Simulation summary

| Crystal | Space group | Case | Theory | Remark | Result | experiment |
|---|---|---|---|---|---|---|
| Co2Fe2Ni | R3m | - | SevenNet-0 (machine-learned potential) | without LO-TO splitting | highest optical phonon frequency at Γ 309 1/cm | - |
| InAlN2 | Cm | -0.75% uniaxial strain along [010] | GGA-PBEsol | - | unit cell dimension a 12.15 angstrom; cell parameter along the b axis 3.282 angstrom; lattice constant c 5.786 angstrom; density ρ 5.526 g/cm^3; mean nearest-neighbor separation 1.957 angstrom; shortest Al–X distance (X in the first shell) 1.868 angstrom | - |
| CaO6Ru2Sn | R32 | - | GGA-PBE | - | ΔHf -1.39 eV per atom | - |
| AsPt2Sb | P-6m2 | -1% biaxial strain in the (0001) plane | GGA-PBEsol | - | volume 19.0 Å3/atom | - |
| BiKO6Zr2 | Amm2 | - | B3LYP | - | calculated minimum direct band gap 5.575 eV | - |
| GeO4Zr | Cmmm | +1% uniaxial strain along [010] | PBE0@PBE | - | calculated electronic band gap 3.98 eV | - |
| In4SSe3 | P3m1 | - | PBE0@PBE | - | calculated electronic band gap 1.75 eV | - |
| Al4Ge4LuSr | P2/m | - | GGA-PBE | - | ΔHf -0.35 eV per atom | - |
| O6Pb2SnZr | I4mm | - | WC | - | hole effective mass mh* harmonically averaged over directions 0.654 m_0 | - |
| GeIn6S | P-6m2 | - | GGA-PBEsol | - | density of electronic states g(E) within roughly 0.2 eV on either side of the Fermi level 0.423 states/eV per atom | - |
| gamma′-Co3Ta | - | at 4.5 GPa | GGA-PBEsol | - | volume 11.4 Å3/atom | Co3Ta (Pm-3m) at ambient pressure: volume 12.36 Å³/atom (diffraction) |
| ω-Ti | - | - | MEAM (force field) | - | K0 105 GPa | bulk modulus 111 GPa (polycrystal, resonant ultrasound) |